Simulation summary

## EuGe2-type BaSi2
MS-B86bl results
remark: doubtful: it includes the strain energy of another functional's geometry
E_form: -0.33 eV/atom
lab value: BaSi2 (Pnma): formation enthalpy -140 kJ/mol (powder, Knudsen effusion vapour pressures)

## LaCd3 [Fm-3m]
PET-OMAD-S (machine-learned potential) results
E_form: -0.25 eV/atom

## SrGeN [P4/nmm]
vdW-DF3-opt1 results
E_form: -0.77 eV/atom

## Cr3Mo3Ge2 [R32], 1 + 1 superlattice
DFT-PBEsol results
E_form: -0.15 eV/atom

## BeMgCdSSe2 [Pmm2], 1 + 1 superlattice
DFT-r2SCAN results
E_form: -1.03 eV/atom

## Pd3Se [Cmcm]
r2SCAN+SOC results
E_form: -0.19 eV/atom

## Cr3Si [Pm-3n]
DFT-HSE06 results
remark: doubtful: it includes the strain energy of another functional's geometry
E_form: 0.47 eV/atom
lab value: formation enthalpy -30 kcal/mol (298 K)

## Mo3Rh [Pm-3n]
DFT-HSE06 results
E_form: 0.05 eV/atom

## Mg2Ag2AsP [P4/nmm], 4:4 superlattice
DFT-HSE06 results
E_form: -0.35 eV/atom

## KTiO3 [C2/m]
DFT-PBEsol results
E_form: -2.36 eV/atom

## MnVRh2 [P4/mmm], 2:2 superlattice
DFT-PBEsol results
remark: not the ground state
E_form: -0.20 eV/atom

## Ti3S [Cmcm]
MS-B86bl results
remark: doubtful: it includes the strain energy of another functional's geometry
E_form: -0.81 eV/atom

## HfScGa4 [Pmmm], 1:1 superlattice
DFT-r2SCAN results
E_form: -0.50 eV/atom

## GeSb2Se4, freestanding sheet
DFT (LDA) results
remark: doubtful: it includes the strain energy of another functional's geometry
E_form: -0.18 eV/atom

## Nb4FeCu [P4/nbm], 1:1 superlattice
DFT (LDA) results
remark: doubtful: it includes the strain energy of another functional's geometry
E_form: 0.00 eV/atom

## Sc6AsPS4 [Pmmn], 2:2 superlattice
BEEF-vdW results
remark: doubtful: it includes the strain energy of another functional's geometry
E_form: -1.77 eV/atom

## HfTiO [P2/c], 2:2 superlattice
DFT-PBEsol results
E_form: -1.83 eV/atom

## Ru2CuAl2 [I4mm]
rev-vdW-DF2 results
remark: doubtful: it includes the strain energy of another functional's geometry
E_form: -0.33 eV/atom

## AgIn3SbAsSe2 [Pmm2], 1:1 superlattice
DFT-r2SCAN results
E_form: -0.40 eV/atom

## BaSrCa4SeTe5 [Cm], 1:1 superlattice
DFT-HSE06 results
E_form: -1.91 eV/atom

## MoWAl10 [P321], 2 + 2 superlattice
AM05 results
remark: doubtful: it includes the strain energy of another functional's geometry
E_form: -0.20 eV/atom

## MnCoN2 [P-4m2], 1 + 1 superlattice
DFT (LDA) results
remark: doubtful: it includes the strain energy of another functional's geometry
E_form: -0.69 eV/atom

## Y2AuMg [Fm-3m]
MS-PBEl results
remark: doubtful: it includes the strain energy of another functional's geometry
E_form: -0.48 eV/atom

## ZrCr2Se [Cmcm]
BEEF-vdW results
remark: not the ground state; doubtful: it includes the strain energy of another functional's geometry
E_form: -0.07 eV/atom

## Mg2PN3 [Cmc2_1]
PBEsol+D3(BJ) results
remark: doubtful: it includes the strain energy of another functional's geometry
E_form: -1.11 eV/atom

## CrMoP2 [P-3m1], 1 + 1 superlattice
DFT-r2SCAN results
E_form: -0.52 eV/atom

## PtGeO [Pca21]
DFT-PBEsol results
E_form: -0.86 eV/atom

## AgCuAuI4 [I-4]
DFT-PBEsol results
E_form: -0.27 eV/atom

## TiZnGa [P63/mmc]
r2SCAN+D3(BJ)-ATM results
E_form: -0.40 eV/atom

## Cu6SiGe [P2_1/m], 2:2 superlattice
DFT-r2SCAN results
E_form: -0.02 eV/atom

## chalcopyrite ZnGeAs2
PET-OMAD-S (machine-learned potential) results
E_form: -0.13 eV/atom
lab value: formation enthalpy -73.2 kJ/mol

## TaMoC2 [P-6m2], 1:1 superlattice
DFT-PBEsol results
E_form: -0.24 eV/atom